DFT results

r2SCAN gives wurtzite zinc polonide an E_form of -0.31 eV/atom. evGW@r²SCAN predicts that hexagonal SrNiO3 (P63/mmc) has an energy at which optical absorption first reaches 10 per micrometre of 4.497 eV, a 589 nm reflectivity of 16.22 %, a refractive index at 589 nm of 2.348, an imaginary part of the refractive index at 589 nm of 0.000, a refractive index at 193 nm of 1.230 and an imaginary part of the refractive index at 193 nm of 1.600. PBE0 gives SiSn (P3̄m1, #164) (+2% uniaxial deformation along [112̄0]) (remark: doubtful) a theoretical direct gap E_g,dir of 1.310 eV. HSE06+D3 predicts that C₅H₁₀N₂O₇P₂ (P1̄, #2) has a volume per atom of 8.9 A^3/atom. When it is measured, the volume is 9.14 Å³/atom (298 K, diffraction).